Computed values

compound; symmetry; case; theory; remark; result; measured
Na2CdGe2S6; Cc; -; rev-vdW-DF2; -; formation energy from the elements -0.71 eV atom⁻¹; -
cubic GaV4S8; -; -; PBE; -; "rigidity modulus μ of the isotropic aggregate 45.8 GPa; E_iso 114 GPa; Poisson's ratio (polycrystalline average) 0.245; elastic tensor component C11 124 GPa; elastic tensor component C12 49.4 GPa; elastic tensor component C13 49.4 GPa"; -
BiMg2VO6; Pnma; -; PBE0; -; calculated electronic band gap 5.42 eV; -
hexagonal zinc monosulfide; -; -; PBE0; -; atomic volume 19.9 Å3/atom; volume = 19.81 Å³/atom (diffraction)
Pd; Fm-3m; -; HSEsol; -; local spin moment on Pd 0.52 μ_B; -
skutterudite CoAs3; Im-3; -; LDA; -; unit-cell edge length a 8.089 angstrom; a = 8.2 Å (skutterudite)
B2 TmCd; -; -; vdW-DF3-opt2; -; atomic volume 24.3 Å3/atom; volume = 24.21 Å³/atom (diffraction)
rock-salt baria; Fm-3m; based on the r2SCAN crystal structure; HSE06; on the structure from r²SCAN; electronic contribution to the dielectric constant 3.67; electronic permittivity = 3.9 (from n squared)
lithium gallium diselenide (LiGaSe2); Pna21; -; vdW-DF3-opt2; -; "unit-cell edge length a 6.892 angstrom; b-axis length 8.236 angstrom; unit cell dimension c 6.601 angstrom"; a = 6.832, b = 8.237, c = 6.535 Å (diffraction, on the paper's own axes)
triclinic CuWO4; P-1; on the r2SCAN structure; CAM-B3LYP; -; calculated electronic band gap 6.63 eV; band gap = 2.3 eV
α-silver gallate; -; -; r2SCAN+rVV10; -; calculated minimum direct band gap 2.34 eV; AgGaO2 (Pna21): band gap = 2.2 eV (powder)
chalcopyrite silver gallium disulfide; I-42d; -; vdW-DF-cx; without LO-TO splitting; ω_max(Γ) 351 cm-1; highest zone-centre phonon = 368.3 cm⁻¹ (E(TO) mode)
carbon (C); Fd-3m; -; RPBE; -; ε(0) 5.9; static permittivity = 5.7 (roughly)
CrB-type ScSi; Cmcm; -; r²SCAN; -; E_coh 5.21 eV atom⁻¹; -
Pd2Al; Pnma; -; vdW-DF2; -; formation energy from the elements -0.76 eV atom⁻¹; -
C15 TaCo2; Fd-3m; -; B3LYP; -; local spin moment on Co 1.80 μ_B; -
C14 TiCr2; P63/mmc; -; rev-vdW-DF2; -; "unit-cell edge length a 4.848 angstrom; unit cell dimension c 7.773 angstrom"; a = 4.942, c = 7.992 Å (powder XRD)
alpha-copper(I) gallium oxide; -; -; r2SCAN0; -; calculated electronic band gap 3.58 eV; band gap = 2.55 eV (powder, optical absorption)
kagome Fe3Sn2; R-3m; -; PBE0; -; atomic volume 17.3 Å3/atom; -
CsNbB2O6; Pmn21; -; HSEsol; -; calculated electronic band gap 4.88 eV; -
tetraboron carbide (B4C); Cm; -; PBEsol, at 300 K with vibrations, on the crystal relaxed again in that; -; atomic volume 7.3 Å3/atom; -
NaSc(SeO3)2; Pnma; -; vdW-DF-cx; -; formation energy from the elements -1.79 eV atom⁻¹; -
K2EuGeSe5; P21/c; -; r2SCAN+D3; -; "unit-cell edge length a 11.734 angstrom; b-axis length 9.888 angstrom; unit cell dimension c 8.798 angstrom; β 90.46 degrees"; -
skutterudite rhodium triantimonide; -; -; PBEsol; -; formation energy from the elements -0.41 eV atom⁻¹; formation enthalpy = -135.2 kJ/mol, or -0.3503 eV/atom (powder, high-temperature direct synthesis calorimetry)